| Formula | Symmetry | System | Functional | Remark | Result | experimental value |
|---|---|---|---|---|---|---|
| CaSnO3 (calcium tin oxide) | Cmcm | - | rigid-ion Morse (force field) | - | volume 12.2 Å³ per atom | CaSnO3 (Pm-3m): volume 10.97 Å³/atom (diffraction) |
| Y2PtPd intermetallic | Fm-3m | - | PET-MAD-S 1.6 (machine-learned potential) | without LO-TO splitting | top optical phonon 167 cm⁻¹ | - |
| gamma-CuBr | - | at 1 GPa | GGA-PBEsol | - | volume 21.5 Å³ per atom | CuBr (F-43m) at ambient pressure: volume 23.09 Å³/atom (diffraction) |
| Ba2Eu2InGa3Al4 | I4mm | - | GGA-PBEsol | - | transverse speed of sound in a polycrystal 2.072 km/s; elastic Debye temperature 231.5 K | - |
| Sc2AlTl | Fm-3m | - | r2SCAN meta-GGA | - | density of states within about 0.2 eV of the Fermi level 0.596 states/eV per atom; mean Fermi velocity 3.083 10⁵ m/s | - |
| Ti2N (titanium nitride) | P-3m1 | - | PET-OMat-S (machine-learned potential) | - | lowest optical phonon at the zone centre (negative if imaginary) 204.0 cm⁻¹ | - |
| PbSWO6 | P3 | keeping the BaSWO6 lattice | HSE06 hybrid DFT | - | calculated band gap 4.03 eV | - |
| CrB-type YGe | Cmcm | [010]–[100] shear strain: +2.4% | HSE06 hybrid DFT | - | density of states within about 0.2 eV of the Fermi level 0.395 states/eV per atom; mean Fermi velocity 5.713 10⁵ m/s; energy relative to the unstrained cell 2.121 meV/atom; shear stress 1.257 GPa | - |